DFT results

| formula | symmetry | theory | cell volume per atom [Å3/atom] | measured |
|---|---|---|---|---|
| Br2Ca2CuO2 | No. 139 | r2SCAN+D3(BJ) | 18.1 | volume 18.52 Å³/atom (diffraction) |